{"formula": "cubic strontium ferrate(IV)", "experiment": "SrFeO3 (Pm-3m): band gap = 0.0 eV (film, ellipsometry)", "xc": "r2SCAN", "calculated electronic band gap [eV]": 0.00}
{"formula": "tetragonal RbTlBr4", "sg": "I41/a", "xc": "DD-r2SCANH with spin-orbit coupling", "calculated electronic band gap [eV]": 4.04}
{"formula": "cubic Cu23BeAl8", "sg": "Fm-3m", "xc": "r2SCAN", "calculated electronic band gap [eV]": 0.00}
{"formula": "trigonal Ni2MoSe5", "sg": "P3m1", "xc": "r2SCAN+rVV10", "calculated electronic band gap [eV]": 0.00}